DFT results

| Compound | Symmetry | Theory | Average volume per atom [Å³ per atom] | experimental value |
|---|---|---|---|---|
| CsSc₄Ir₁₂Zn₂Sn₂ | I4/mmm | DFT (r2SCAN) | 18.2 | - |
| CdAlSbS | R3m | r²SCAN+rVV10 | 27.0 | - |
| TlTeO4 | R-3m | r²SCAN+rVV10 | 15.1 | - |
| NaLiBi₂O₆ | P2₁/c | hybrid DFT (HSE06) | 12.4 | - |
| Sr8Ca7PdO16 | P-1 | r²SCAN0 | 15.3 | - |
| NaCaLa₄Pt₆As₆ | R-3 | DFT-PBEsol | 21.6 | - |
| Mg4Sc5In3S16 | P2 | r²SCAN+rVV10 | 21.8 | - |
| Ca₂Pd | P-62m | DFT (r2SCAN) | 26.9 | - |
| PbO | Ibam | r²SCAN+rVV10 | 19.3 | PbO (P4/nmm): volume = 19.64 Å³/atom (2 K, diffraction) |
| AgCuHgSnS4 | I-4 | hybrid DFT (HSE06) | 23.1 | - |
| YNi4Zn2 | I4/mmm | DFT (r2SCAN) | 13.5 | - |
| GaTeI | Pnnm | DFT (r2SCAN) | 37.8 | - |
| CuPt₂O₆ | Pnnm | DFT (r2SCAN) | 10.4 | - |
| MgCd₂ZnGe₄N₈ | Pc | HSE06+D3 | 12.0 | - |
| ZnTe | P42/mnm | r²SCAN+rVV10 | 29.7 | ZnTe (F-43m): volume = 28.22 Å³/atom (diffraction) |
| Ni3CoO4 | Cmmm | r²SCAN+U | 9.3 | - |
| Pd₂Cu₁₀AgAu₁₁ | P-4m2 | DFT (r2SCAN) | 14.8 | - |
| NiPdO3 | P21/c | DFT (r2SCAN) | 9.8 | - |
| Li₃LaGdNb₁₉O₃₂ | P1 | DFT (r2SCAN) | 13.4 | - |
| Lu₆Os₆Ga₁₆Si | R3m | DFT (r2SCAN) | 17.4 | - |
| HgCdP8 | P-1 | r²SCANh | 21.0 | - |
| CaAgSF | Pccm | r²SCAN+rVV10 | 17.0 | - |
| LaCrO₄ | I4₁/a | r²SCAN+U | 13.4 | - |
| Lu₂₇In₇ZrN₃₅H | P1 | DFT (r2SCAN) | 13.0 | - |